First-principles data

HfCu (P6̄m2) | SCAN | formation energy: 0.2 eV per atom
ordered Cd₀.₂₅Hg₀.₂₅Zn₀.₅S (P3m1) | r2SCAN | lowest q = 0 optical phonon frequency ν_opt (minus sign if imaginary): 28.15 cm⁻¹
HfNbS₄, 2D sheet, +1% in-plane biaxial strain | PBEsol | vacuum work function: 5.4 eV
inverse perovskite Sr₃PbO | PBEsol | atomic volume: 27 A^3/atom [measured: volume 27.32 Å³/atom (diffraction)]
Rb₂PtC₂ (P3̄m1) | PBE | atomic volume: 27 A^3/atom [measured: volume 26.08 Å³/atom (diffraction)]
CuSiSb₂ (P4/mmm), at 2 gigapascals | PBEsol | density of states within about 0.2 eV of the Fermi energy: 0.491 states/eV per atom
ZrPbS (P4/nmm), biaxial ε∥ = -3%, (001) plane | r²SCAN+rVV10 | DOS(EF): 0.360 states/eV per atom
ZnIn₂Se₄ (I4̄), biaxial ε∥ = +2%, (001) plane | PBEsol | calculated Eg^dir: 0.943 eV [measured: unstrained ZnIn2Se4 (thiogallate, I-4): smallest direct gap 1.82 eV (300 K, optical)]